| formula | space group | theory | remark | volume per atom [Å^3/atom] | experiment |
|---|---|---|---|---|---|
| CdZnSeTe | P3m1 | Stillinger-Weber (force field) | - | 28.1 | - |
| Au₂NdSi₂ | I4/mmm | MACE-MPA-0 (machine-learned potential) | not the ground state | 19.5 | volume 18.63 Å³/atom (diffraction) |
| InAlGa₂O₆ | R3 | PBEsol | - | 10.1 | - |
| CuAu₃Pd₂SbSi₃ | Pm | PBEsol | - | 16.6 | - |
| Al₂GaAsSb₂ | Imm2 | PBEsol | - | 26.9 | - |
| AlGa₂PAs₂ | Imm2 | PET-MAD-S 1.6 (machine-learned potential) | - | 22.0 | - |
| Mg2SnZrO6 | I4/m | MACE-MPA-0 (machine-learned potential) | - | 12.6 | - |
| MoWTe₄ | Pmmn | rVV10 | - | 26.6 | - |
| ZnMgO₂ | P4/mmm | MACE-MPA-0+D3(BJ) (machine-learned potential) | - | 9.7 | - |
| AlGaPAs | P3m1 | PET-OMAD-S (machine-learned potential) | - | 21.5 | - |
| hexagonal InGaO3 | P63/mmc | PBEsol | - | 11.5 | volume 11.42 Å³/atom (diffraction) |
| CuCo | P4/mmm | RPBE | - | 11.9 | - |
| Ti3SnS8 | P-3m1 | PBE+D3(BJ) | - | 19.3 | - |
| rock-salt rubidium hydride | - | PBEsol | - | 26.0 | volume 27.35 Å³/atom (298 K, diffraction) |
| TiV₂Hf₂N₅ | Immm | PET-OMat-S (machine-learned potential) | - | 10.3 | - |
| Si2GeO6 | C2 | PBEsol | - | 13.1 | - |
| NiRhAs | P4/nmm | r2SCAN | - | 13.1 | volume 13.05 Å³/atom (diffraction) |
| Zn₂CrTe₃ | Imm2 | SevenNet-0 (machine-learned potential) | - | 29.9 | - |
| TiWMoReS8 | Pmm2 | PBE+D3(BJ) | - | 17.3 | - |
| Ti₂CN | P4/mmm | PBEsol | - | 9.6 | - |
| Ge7C | P-43m | PBE | - | 20.6 | - |
| KH₂OCl₃ | Pc | PBEsol | - | 20.8 | - |
| PtCdAl4 | C2/m | PBEsol | - | 18.6 | - |
| barium zinc fluoride | Cmc2₁ | PBEsol | - | 14.7 | volume 14.79 Å³/atom (10 K, diffraction) |
| NbTiHfN₃ | C2 | PBEsol | - | 10.5 | - |
| LaY2H6F3 | R-3m | r2SCAN | - | 15.1 | - |
| InAlSb₂ | P-4m2 | PBE | - | 33.1 | - |
| Ti₄N₄SO | Cm | MACE-MPA-0 (machine-learned potential) | - | 17.8 | - |
| NiPtFe₂ | Pmmm | SevenNet-l3i5 (machine-learned potential) | doubtful: it relaxed to a cell whose proportions differ from the given one's by over 8% | 12.8 | - |
| CuAu-type GaInP₂ | - | r2SCAN | - | 22.9 | - |
| CdSnI4 | C2/m | LDA | - | 36.3 | - |
| Ca6SnGeO2 | Fm-3m | TPSS | - | 21.9 | - |